Simulation summary

DFT-PBEsol predicts that TaTiW4 (C2/m) (under uniaxial strain of -0.8% in the [010] direction) has an atomic volume of 16 Å³ per atom. MACE-MPA-0 (machine-learned potential) predicts that Pu2O3 (P-3m1) (+3.6% uniaxial strain along [11-20]) has an atomic volume of 15 Å³ per atom. In experiments on unstrained Pu2O3 (P-3m1), the volume is 15.10 Å³/atom (diffraction). rev-vdW-DF2 predicts that Nb2PtSe6 (C2/m) (biaxially strained by -0.8% in the (010) plane) has an atomic volume of 22 Å³ per atom. r2SCAN+D3(BJ) gives MoS2 (P-6m2) (biaxially strained by +3% in the (0001) plane) an atomic volume of 19 Å³ per atom. In experiments on unstrained MoS2 (R3m), the volume is 17.73 Å³/atom (diffraction). DFT (LDA) gives GeF4 (C2/c) an atomic volume of 12 Å³ per atom. When GeF4 (I-43m) is measured, the volume is 16.50 Å³/atom (diffraction). DFT-r2SCAN predicts that MoTa6W (I4/mmm) (biaxially strained by +1% in the (110) plane) has an atomic volume of 18 Å³ per atom. CHGNet 0.3.0 (machine-learned potential) predicts that IrMn3RhTe8 (Cm) (at a pressure of 4 GPa) has an atomic volume of 21 Å³ per atom. DFT-r2SCAN predicts that Ag3Au2Y3 (P-62m) has an atomic volume of 23 Å³ per atom. EAM (force field) gives Co6Ta7 μ phase (biaxially strained by -0.5% in the (0001) plane) an atomic volume of 15 Å³ per atom. EAM (force field) predicts that MoPt4 (R-3m) has an atomic volume of 15 Å³ per atom. DFT (LDA) gives Al2GaP3 (Cc) (under uniaxial strain of -1% in the [100] direction) an atomic volume of 20 Å³ per atom. HSEsol predicts that CoPd2Pt (Pmmm) has an atomic volume of 14 Å³ per atom. DFT-PBEsol gives InNi (Cmmm) (at a pressure of 9 GPa) an atomic volume of 14 Å³ per atom. DFT-HSE06 predicts that Cr4PtPdNi2 (Cmmm) (at 10 GPa) has an atomic volume of 12 Å³ per atom. r2SCAN+SOC gives AlCTa2 MAX phase (at a pressure of 10 GPa) an atomic volume of 14 Å³ per atom. DFT-r2SCAN predicts that SrBr2 (P63/mmc) has an atomic volume of 30 Å³ per atom. In the lab, SrBr2 (P4/n) shows a volume of 32.08 Å³/atom (diffraction). MACE-MPA-0 (machine-learned potential) gives RuSeZr6 (P-1) an atomic volume of 22 Å³ per atom. DFT-r2SCAN predicts that rutile-type ZrO2 (P42/mnm) has an atomic volume of 13 Å³ per atom. In the lab, ZrO2 (P21/c) shows a volume of 11.72 Å³/atom (diffraction). DFT-r2SCAN predicts that CaLa2O6Pb (R-3) has an atomic volume of 16 Å³ per atom. PET-MAD-S 1.6 (machine-learned potential) predicts that Ag2AlPd4Zn (P4/mmm) has an atomic volume of 15 Å³ per atom. SevenNet-0 (machine-learned potential) gives Cs4NbO12Ta3 (Im-3m) an atomic volume of 14 Å³ per atom. MACE-MPA-0+D3(BJ) (machine-learned potential) predicts that Ca2O9Sc4Sr (R32) has an atomic volume of 13 Å³ per atom. PET-OMAD-S (machine-learned potential) predicts that Mg3S5SeZn3 (P1) (under uniaxial strain of +1.2% in the [100] direction) has an atomic volume of 21 Å³ per atom. DFT-PBEsol predicts that Cd2O8Zr3 (C2/m) (biaxially strained by +1.5% in the (010) plane) has an atomic volume of 14 Å³ per atom.